First-principles data

PbGeC2 in P-4m2, No. 115 (ε = +2% along [110], all other strain components zero) was studied in DFT-PBE, where its lowest optical phonon at the zone centre (negative if imaginary) equals 128.0 cm⁻¹.

Na2NiO2 in Immm (+3% uniaxial strain along [100]) was studied in DFT (LDA), where its volume equals 12 Å³/atom. Experimentally, unstrained Na2NiO2 (Cmc21) has a volume of 11.84 Å³/atom (diffraction).

SnGeO4 in P-3m1, No. 164 ((0001) in-plane biaxial strain of -2%) was studied in hybrid DFT (HSE06), where its computed band gap equals 3.5 eV.

SnO in Pmn2_1, No. 31 (ε = +2% along [001], all other strain components zero) was studied in rSCAN, where its computed smallest direct gap equals 2.219 eV. Experiment gives unstrained SnO (P4/nmm) a smallest direct gap of 2.5 eV.

Within DFT-PBE, Ge2SiN4 in Cc (remark: doubtful: it includes the strain energy of another functional's geometry) is found to have an energy of formation of -0.2 eV/atom.

Within rigid-ion Morse (force field), MgZnO2 in R-3m, No. 166 (-0.8% uniaxial strain parallel to [1-100]) is found to have a volume of 9 Å³/atom.

Within DFT-PBEsol, LiSbTe2 in R-3m, No. 166 is found to have a volume of 27 Å³/atom.

Within HSE06@PBE, rock salt LiH (+2% uniaxial strain parallel to [111]) is found to have a computed smallest direct gap of 3.994 eV.

Within DFT-PBEsol, RbLiTaNbO6 in R3, No. 146 (lattice fixed to that of KLiTaNbO6) (remark: doubtful) is found to have a mean electron mass of 1.31 m_e.

Ga2AlSbAs2 in P3m1 was studied in WC, where its energy of formation equals -0.2 eV/atom.

CdZnGa4O8 in F-43m, No. 216 was studied in HSE06@PBE, where its computed band gap equals 3.3 eV.

YAl4N5 in Immm, No. 71 was studied in DFT-PBE, where its volume equals 10 Å³/atom.

Within DFT-PBE, SnGe2Si3N8 in Pm, No. 6 is found to have a computed smallest direct gap of 2.351 eV.

Pb2SbNbO6 in Amm2 was studied in HSE06@PBE, where its computed smallest direct gap equals 1.209 eV.

HfZr2V2N5 in R-3m, No. 166 ((11-20) in-plane biaxial strain of +1.5%) was studied in DFT-PBE, where its density of states within about 0.2 eV of the Fermi level equals 0.512 states/eV per atom.

PbFe2TiO6 in R3, No. 146 was studied in DFT-PBEsol (remark: doubtful), where its hole mass (harmonic mean over directions) equals 2.229 m_e.

Within PET-OMAD-S+D3(BJ) (machine-learned potential), ZrPCl in P3m1, No. 156 ((0001) in-plane biaxial strain of +2.4%) is found to have an energy relative to the unstrained cell of 9.471 meV/atom and a mean in-plane stress, positive in tension of 2.841 GPa.

MoReTe4 in P-6m2, No. 187 was studied in DFT (LDA), where its volume equals 24 Å³/atom.

Within PET-OMat-S (machine-learned potential), HfCoNiSi2 in C2, No. 5 is found to have a volume of 13 Å³/atom.

LuYAl2O6 in P4/mmm was studied in MACE-MPA-0 (machine-learned potential), where its volume equals 10 Å³/atom.

Within PBE+U, Ba4Ni6SO16 in Fmm2, No. 42 is found to have a computed gap between filled and empty bands at the mesh's k-points, which can be wider than the band gap (0 if under 0.1 eV) of 1.73 eV.

A sheet of In2TeSe (+2% uniaxial strain in its plane, at right angles to a shortest lattice vector) was studied in PW91, where its energy relative to the unstrained cell equals 2.158 meV/atom and its uniaxial stress, positive in tension equals 0.842 N/m.

Mo3ReS8 in P-6m2 was studied in PBEsol+D3(BJ)-ATM, where its volume equals 16 Å³/atom.

Sc2Bi2Se3 in R-3m, No. 166 was studied in PBE+D3(BJ), where its density of states within about 0.2 eV of the Fermi level equals 1.016 states/eV per atom.